Simulation summary

| Formula | Symmetry | System | Theory | Remark | Result | observed |
|---|---|---|---|---|---|---|
| ordered Mg0.5Zn0.5Ga2O4 | R3m | neutral gallium-site vacancy (V_Ga) (6-fold site), cell size N_atoms = 56 | HSE06 | - | theoretical width of the largest electronic gap close to EF 2.275 eV; net spin magnetic moment per cell 3 Bohr magnetons; maximum atom-resolved spin moment 0.753 Bohr magnetons | undoped Mg0.5Zn0.5Ga2O4 (alloy, Fd-3m): band gap = 4.75 eV (optical absorption) |
| ordered In0.625Ga0.375P0.5As0.5 | R3m | - | HISS | - | theoretical width of the largest electronic gap close to EF 1.140 eV; theoretical HOMO-LUMO gap 1.140 eV | - |
| Sr2OBr2 | Ibam | substitutional nitrogen on the oxygen site (N_O), substituted fraction x = 1/6 | HSE06 | doubtful | theoretical width of the largest electronic gap close to EF 2.284 eV | - |
| BaScAsO5 | C2/c | - | HSEsol | - | theoretical width of the largest electronic gap close to EF 4.767 eV; theoretical HOMO-LUMO gap 4.767 eV | - |